{"compound": "Bi3In3Pd", "space_group": "I4mm, tetragonal", "method": "AM05", "calculated band gap E_g [eV]": 0.00}
{"compound": "SrCd2Sb2", "space_group": "P-3m1", "system": "on the lattice of SrCd2As2", "method": "MACE-MPA-0 (machine-learned potential)", "bulk elastic modulus [GPa]": 78}
{"compound": "MnCdSSe", "space_group": "Pmm2, orthorhombic", "system": "on the lattice of CdZnSSe", "method": "PBEsol+DMFT", "largest long-lived d-shell local moment in the paramagnetic state [Bohr magnetons]": 4.749, "maximum instantaneous local moment of a d shell [Bohr magnetons]": 4.775}
{"compound": "orthorhombic BaSi2", "method": "DFT-PBEsol", "mean atomic volume [Å3/atom]": 28.0, "experimental value": "volume 29.03 Å³/atom (diffraction)"}
{"compound": "CoSc2Mg2", "space_group": "I4/mmm, tetragonal", "system": "at 4 GPa", "method": "DFT (LDA)", "DOS within ~0.2 eV of E_F [states/eV per atom]": 0.657, "spin polarisation near the Fermi level [%]": -2.04, "highest spin moment of any atom [Bohr magnetons]": 0.372}
{"compound": "PtTbC2", "space_group": "Amm2, orthorhombic", "system": "+2% uniaxial strain along [100]", "method": "DFT-PBEsol", "cell parameter a [Å]": 3.665, "b-axis lattice constant [Å]": 4.672, "c [Å]": 6.433, "theoretical density [g/cm3]": 11.40, "average distance from each atom to its closest neighbor [Å]": 1.887, "smallest first-neighbour distance of carbon [Å]": 1.371}
{"compound": "MoIr3Pt2", "space_group": "C2/m", "method": "DFT (LDA)", "DOS within ~0.2 eV of E_F [states/eV per atom]": 0.877}
{"compound": "MgRh4Al3", "space_group": "Cmmm", "system": "+0.5% biaxial strain in the (001) plane", "method": "DFT-PBEsol", "DOS within ~0.2 eV of E_F [states/eV per atom]": 0.180, "elastic strain energy [meV per atom]": 0.656, "average in-plane stress (σ_xx + σ_yy)/2 (tensile > 0) [GPa]": 1.772}
{"compound": "Pt3Fe5", "space_group": "C2/m, monoclinic", "method": "MS-B86bl", "remark": "doubtful: it includes the strain energy of another functional's geometry", "E_form [eV/atom]": -0.22}
{"compound": "Na2BiSbO4", "space_group": "C2", "method": "MACE-MPA-0+D3(BJ) (machine-learned potential)", "G_VRH [GPa]": 27.39, "E_Hill [GPa]": 69.03, "Poisson's ratio (Hill)": 0.260, "longitudinal sound speed in the polycrystalline material [km s⁻¹]": 3.730, "polycrystalline transverse sound velocity [km s⁻¹]": 2.124, "Debye temperature from elastic constants [K]": 284.6}
{"compound": "Mn2Co3Ge", "space_group": "P63/mmc", "method": "BEEF-vdW", "magnetization M [μB/atom]": 1.76}
{"compound": "Ru3Zn", "space_group": "Imm2", "method": "MACE-MPA-0 (machine-learned potential)", "lowest ω_opt(Γ) (< 0 if imaginary) [cm⁻¹]": 62.27}